Calculated properties

Within PBE, zinc-blende CdS (space group F-43m) is found to have a volume of 26.2 Å³ per atom. When it is measured, the volume is 24.81 Å³/atom (diffraction). Within PBEsol, InAl₃PAs₃ (space group No. 6) (-0.8% uniaxial strain parallel to [001]) is found to have a volume of 23.3 Å³ per atom.